First-principles data

1. HfNi$_{4}$Au (space group F$\bar{4}$3m, No. 216), neutral antisite Au on the Ni sublattice, 24-atom supercell, referenced to the pure elements: N12 defect formation energy 0.7 eV
2. MgGaAs (space group C2): DFT (PBEsol) lowest optical phonon at the zone centre (negative if imaginary) 46.51 cm⁻¹
3. PdAgZn$_{2}$ (space group Fm$\bar{3}$m, No. 225), Pt dopant on a Pd site, site fraction 1/8: SOGGA (remark: doubtful: it includes the strain energy of another functional's geometry) substitution energy 0.0 eV
4. RbCaH$_{2}$F (space group P4/mmm, No. 123), K dopant on a Rb site, site fraction 1/6: DD-r2SCANH calculated widest gap near the Fermi level 5.961 eV, calculated gap between filled and empty levels 5.961 eV
5. Cr2TaNbF12 (space group I4/mmm): HSE06 hybrid DFT largest spin moment on one atom 3.293 μB
6. ZrS$_{3}$, Cl dopant on a S site (3-fold site) in a sheet, 16.7% Cl-doped: r2SCAN meta-GGA (remark: doubtful: the k-mesh, or the interpolation on it, may be too coarse) work function 5.2 eV
7. Zn$_{4}$Al (space group R$\bar{3}$m, No. 166), (0001) slab, 10.9 Å slab: DFT-LDA (remark: doubtful: it includes the strain energy of another functional's geometry) surface energy 0.9 J/m²
8. SnSTe (space group Pmc2$_{1}$, No. 26): DFT-LDA volume 26 Å³ per atom
9. CaTi$_{2}$In$_{3}$Ga (space group Fmm2, No. 42): r2SCAN meta-GGA calculated band gap 0.0 eV
10. CaMg$_{8}$Al$_{4}$ (space group C2/m, No. 12), neutral antisite Al on the Mg sublattice (14-fold site), periodic cell with 26 atoms: r2SCAN meta-GGA density of states within about 0.4 eV of the Fermi level 0.373 states/eV per atom
11. YZr5N6 (space group C2/m), neutral H interstitial, 36-atom cell, from the pure elements: DFT (PBEsol) defect formation energy 1.2 eV
12. Sc$_{8}$AlIn$_{3}$Se$_{4}$ (space group R$\bar{3}$m, No. 166): DFT (PBEsol) density of states within about 0.4 eV of the Fermi level 0.499 states/eV per atom
13. Ba$_{2}$SrAg (space group R3m, No. 160), (11$\bar{2}$0) slab, 9.0 Å slab: r2SCAN+D3(BJ)-ATM work function 2.4 eV
14. scheelite-type LuVO$_{4}$ (space group I4$_{1}$/a, No. 88): r2SCANh+SOC calculated widest gap near the Fermi level 3.909 eV, calculated gap between filled and empty levels 3.909 eV [experiment: LuVO4 (I41/amd): optical gap 3.76 eV (at an unstated temperature, by optical absorption, on a single crystal)]
15. In$_{4}$Ga$_{2}$AlAs$_{7}$ (space group Cm, No. 8), neutral Ga monovacancy (site 1 of 2), periodic cell with 42 atoms: r2SCAN+D3(BJ) calculated gap between filled and empty levels 0.000 eV
16. KLa2TaO6 (space group R3), Cs substituting for K, 1 in 4: DFT (PBEsol) substitution energy 0.5 eV